Ba2Si3O8 (P2_1, #4), (001) in-plane biaxial strain of -1.5%
functional: TASK
computed direct band gap: 7.344 eV

Sc2InGaO6 (R3, #146), ε = +1.5% along [11-20], all other strain components zero
functional: GGA-PBEsol
computed direct band gap: 3.129 eV

InSbF6 (C2/m, #12), uniaxially strained by +1.5% along [100]
functional: DFT-LDA
computed direct band gap: 3.324 eV

Mg6S2SeTe3 (P3m1, #156)
functional: evGW0@r2SCAN
computed direct band gap: 3.286 eV

Cd3SnPbSe5 (R3m)
functional: HSE
computed direct band gap: 1.125 eV

PbSiO3 (Pmmn, #59), fixed PbCO3 cell
functional: SCAN
computed direct band gap: 4.029 eV

Pb3CaO4 (Cmmm, #65)
functional: PBE0
computed direct band gap: 0.808 eV

SrNi2O3 (Cmmm, #65)
functional: HSE
remark: doubtful
computed direct band gap: 2.460 eV

TeSe (P1), +0.5% uniaxial strain along [100]
functional: MN15-L
computed direct band gap: 1.413 eV
observed: unstrained Se0.5Te0.5 (alloy, P3121): optical gap = 0.75 eV (approximate, nominal composition, optical absorption)

Ga3BP4 (I-42m, #121), at 6 GPa
functional: GGA-PBEsol
computed direct band gap: 1.029 eV

CdZn6S7 (R3m, #160)
functional: HSE
computed direct band gap: 2.766 eV

Mg2Be4Se3Te3 (P3m1, #156)
functional: HSE
computed direct band gap: 2.084 eV
m_h* (harmonic average over directions): 0.449 m0

InGaS3 (P6_1, #169)
functional: WC
computed direct band gap: 2.048 eV
observed: band gap = 2.73 eV (imaging spectroscopic ellipsometry)

K2MoO4 (Fd-3m, #227), fixed Ag2MoO4 cell
functional: HSE
computed direct band gap: 6.516 eV

C10H24N2O4 (C2/m, #12)
functional: HSE06+D3(BJ)
computed direct band gap: 5.403 eV

ilmenite-type MgTiO3, uniaxially strained by -3% along [0001]
functional: GGA-PBEsol
computed direct band gap: 3.663 eV
observed: unstrained MgTiO3 (geikielite, R-3): band gap = 3.7 eV